Simulation summary

We ran r2SCANh on Ba$_3$HfTi$_2$O$_9$ in No. 99 (-3% strain applied along the [001] axis) and found that its calculated energy band gap is 2.9 eV.

When NaF (Fm-3m) is measured, the band gap is 11.5 eV (approximate value). We ran DFT-PBEsol on B1 NaF and found that its calculated energy band gap is 6.2 eV.

When In$_2$WO$_6$ in No. 136 (-1% equibiaxial strain in (001)) is calculated with HSE06+D3(BJ)-ATM, the calculated energy band gap is 2.9 eV.

Experiment gives MgSiN2 (wurtzite-type superstructure, orthorhombic, Pna21) at ambient pressure a band gap of 5.6 eV (powder, X-ray absorption and emission spectroscopy). When MgSiN2 in P3m1 (at 3 GPa) is calculated with HSE06@PBE, the calculated energy band gap is 3.0 eV.

When InGa$_2$AsSb$_2$ in No. 156 is calculated with DFT-PBEsol, the calculated energy band gap is 0.0 eV.

As measured, unstrained BaTiO3 (Pm-3m) has a band gap of 3.41 eV (thermal gap from high-temperature equilibrium conductivity (above 600 C), conductivity minimum vs PO2). When cubic BaTiO$_3$ (+3.38% shear deformation between [001] and [110]) is calculated with GW (G0W0 from PBE), the calculated energy band gap is 2.8 eV.

When In$_2$AlGaO$_6$ in No. 146 (-3% equibiaxial strain in (0001)) is calculated with GW (G0W0 from PBE), the calculated energy band gap is 3.7 eV.

Experimentally, unstrained MgBr2 (P-3m1) has a band gap of 8.2 eV. We ran DFT (LDA) on CdI2-type MgBr2 in P-3m1 (-1% biaxial strain in the (0001) plane) and found that its calculated energy band gap is 3.8 eV.

We ran DFT (LDA) on WSnHfSe$_6$ in No. 156 and found that its calculated energy band gap is 0.0 eV.

We ran rev-vdW-DF2 on Zr2S3Se in P3m1 and found that its calculated energy band gap is 0.5 eV.

We ran PBE0 on RbKBrI in No. 123 (+3.6% equibiaxial strain in (001)) and found that its calculated energy band gap is 5.6 eV.

We ran HSE06@PBE on WMoSe2Te2 in P3m1 (+6.75% shear strain between [11-20] and [0001]) and found that its calculated energy band gap is 1.0 eV.

We ran HSE06@PBE on MoSeTe in P-6m2 and found that its calculated energy band gap is 1.1 eV.

We ran DFT-HSE06 on HgGeSe$_2$ in No. 31 (+2.4% equibiaxial strain in (001)) (remark: doubtful) and found that its calculated energy band gap is 1.0 eV.

When Cu$_2$InAlO$_4$ in No. 10 is calculated with DFT-HSE06, the calculated energy band gap is 2.3 eV.

When Sr$_2$GaBiO$_6$ in No. 225 (in the Sr$_2$GaTaO$_6$ lattice) is calculated with DFT-HSE06, the calculated energy band gap is 1.6 eV.

When InAs (F-43m) is measured, the band gap is 0.35 eV (cubic, 293 K). We ran PBEsol+D3(BJ) on zinc-blende InAs in No. 216 and found that its calculated energy band gap is 0.0 eV.

Measurements on Ba2PbO4 (I4/mmm) find a band gap of 1.45 eV (powder, diffuse reflectance). We ran DFT-PBEsol on Ruddlesden-Popper Ba2PbO4 in I4/mmm and found that its calculated energy band gap is 1.2 eV.

Experiment gives Si0.5Ge0.5 (alloy, amorphous) an optical gap of 1.45 eV (film, hydrogenated a-Si,Ge:H, about 50 at.% Ge, glow discharge, Tauc plot). We ran LAK on SiGe in No. 166 (+1.5% equibiaxial strain in (0001)) and found that its calculated energy band gap is 0.9 eV.

When GaSb (P63mc) is measured, the band gap is 0.84 eV (nanostructure, monochromated valence EELS onset). We ran DFT-r2SCAN on wurtzite GaSb in No. 186 (at 2 GPa) and found that its calculated energy band gap is 0.5 eV.

When Ti2GeSi3 in C2 (+2.25% shear strain between [100] and [010]) is calculated with DFT (LDA), the calculated energy band gap is 0.0 eV.

When Pb$_6$C$_5$Ge in No. 157 is calculated with DFT-r2SCAN, the calculated energy band gap is 0.0 eV.

We ran DFT (LDA) on Co$_6$HfZr$_2$Si$_6$ in No. 12 (-1.5% strain applied along the [100] axis) and found that its calculated energy band gap is 0.0 eV.

We ran DFT-PBEsol on a two-dimensional crystal of Ga$_2$TeSe and found that its calculated energy band gap is 1.2 eV.

Measurements on Ba2YNbO6 (Fm-3m) find a band gap of 3.8 eV (powder, diffuse reflectance). We ran HSE06@PBE on Ba2YNbO6 in Fm-3m and found that its calculated energy band gap is 4.8 eV.

In experiments on unstrained CdSnO3 (perovskite), the band gap is 3.0 eV. When CdSnO3 in R32 (+2.25% uniaxial strain along [1-100], other dimensions held) is calculated with HSE06@PBE, the calculated energy band gap is 1.9 eV.

When CsK$_2$ScV$_2$O$_8$ in No. 164 is calculated with DFT-r2SCAN, the calculated energy band gap is 3.5 eV.

We ran DFT-PBEsol on ThRu$_2$Si$_2$ in No. 139 and found that its calculated energy band gap is 0.0 eV.

Measurements on HfO2 (phase not stated) find a band gap of 5.6 eV (approximate, gate dielectric). We ran DFT-PBE on rutile HfO$_2$ and found that its calculated energy band gap is 4.1 eV.

We ran DFT-PBEsol on Fe3NiN in Pm-3m (+1.5% uniaxial strain along [110]) and found that its calculated energy band gap is 0.0 eV.

We ran DFT (LDA) on Cs2SnF6 in Fm-3m and found that its calculated energy band gap is 6.0 eV.

We ran DFT-HSE06 on Sr$_2$ZrTiO$_6$ in No. 38 (relaxed from orthorhombic Amm2) and found that its calculated energy band gap is 4.4 eV.